First-principles data

Pt4Ge3Si3 (Pm), strained +6.75% in shear between [100] and [001] by PBEsol -> average distance from each atom to its closest neighbor 2.426 Å, distance from germanium to the closest atom in its first coordination shell 2.397 Å, maximum distance from Ge to its first-shell neighbors 2.847 Å
CdZn3Te4 (R3m) by r2SCAN0 -> calculated band gap 2.58 eV
InSc4N5 (R-3m) by PBEsol -> D_calc 5.305 g/cm3, average distance from each atom to its closest neighbor 2.241 Å, lattice parameter along the a axis 3.193 Å, c 38.78 Å, avg. NN distance at the In site (6 neighbors) 2.298 Å
HfTi3O8 (P2), uniaxially strained by -1% along [001] by GFN1-xTB (tight binding) -> V/N 9.6 Å^3/atom
simple cubic Sb by PBE (remark: doubtful) -> density of states within about 0.4 eV of the Fermi energy 0.583 states/eV per atom
PbO (Cmce) by HSE06@PBE -> calculated band gap 2.56 eV; vs lab value: PbO (phase not stated): band gap = 2.0 eV (indirect)
Sr2HfPbO6 (P4/mmm) by PBEsol -> shear modulus (VRH average) 80.81 GPa, E_VRH 205.5 GPa, C11 305.2 GPa, C12 71.90 GPa, C13 73.95 GPa
Pb3HgVP4 (P-43m), at 8 GPa by MACE-MPA-0 (machine-learned potential) -> V/N 24.1 Å^3/atom
HgZn3Se2Te2 (Pmm2), +0.5% uniaxial strain along [100] by PBEsol -> maximum distance from Zn to its first-shell neighbors 2.612 Å, average transverse strain -0.157 %
Ag3Au3Sn2 (P-6m2) by PBE -> density of states within about 0.2 eV of the Fermi energy 0.265 states/eV per atom
FePtPdNi (Pmmm), uniaxially strained by -1% along [010] by LDA -> density of states within about 0.2 eV of the Fermi energy 0.923 states/eV per atom, average electron speed at the Fermi level 3.036 10⁵ m/s, spin polarization P close to the Fermi level -55.16 %, maximum local spin moment 3.112 Bohr magnetons
Au2Pb (Fd-3m), -0.8% biaxial strain in the (001) plane by PET-OMAD-S (machine-learned potential) -> V/N 20.9 Å^3/atom; vs lab value: unstrained Au2Pb (Fd-3m): volume = 20.75 Å³/atom (diffraction)
Ba2FeTaO6 (P4/mmm), uniaxially strained by -4.5% along [110] by SCAN (remark: not the ground state) -> density of states within about 0.2 eV of the Fermi energy 0.152 states/eV per atom, spin polarization P close to the Fermi level -69.93 %, maximum local spin moment 3.903 Bohr magnetons
TiCrC2 (R-3m) by PET-OMat-S (machine-learned potential) -> formation enthalpy -0.37 eV per atom
Ru5Pt3 (P-6m2), (0001) biaxial strain, ε = -1% by MACE-MPA-0 (machine-learned potential) -> elastic strain energy 5.971 meV atom⁻¹, ⟨σ∥⟩ (tension positive) -6.739 GPa
HfZrTiN3 (P3m1), +3% biaxial strain in the (0001) plane, other dimensions held by PBEsol -> density of states within about 0.2 eV of the Fermi energy 0.364 states/eV per atom, elastic strain energy 35.30 meV atom⁻¹, ⟨σ∥⟩ (tension positive) 16.68 GPa
ZnIn6SiN8 (P3m1) by mBJ -> directionally averaged hole effective mass (harmonic mean) 0.405 m₀
B2 CoFe (Pm-3m) by r2SCAN -> density of states within about 0.2 eV of the Fermi energy 0.347 states/eV per atom, average electron speed at the Fermi level 6.685 10⁵ m/s, spin polarization P close to the Fermi level -25.59 %, maximum local spin moment 3.036 Bohr magnetons; vs lab value: ordered moment = 2.9 μB (for Fe, ordered alloy, neutron diffraction and magnetometer)
Zr2TiMoSe8 (P2/m), -4.5% uniaxial strain along [010] by PBE+D3(BJ) -> V/N 21.2 Å^3/atom
Cd5S3SeTe (Imm2) by HSE06+D3(BJ) -> calculated band gap 1.32 eV
RuIn3 (P42/mnm), under biaxial strain of +3.6% in the (001) plane, other dimensions fixed by r2SCAN -> elastic strain energy 37.09 meV atom⁻¹, ⟨σ∥⟩ (tension positive) 6.783 GPa
β-cristobalite SiO2 (Fd-3m) by revPBE -> calculated band gap 5.60 eV; vs lab value: SiO2 (amorphous, fused silica): band gap = 8.9 eV
CoPtSn4 (P4/mmm) by PBE -> density of states within about 0.2 eV of the Fermi energy 0.340 states/eV per atom
Sn2Ge2SeSTe2 (Pm) by LDA -> V/N 25.3 Å^3/atom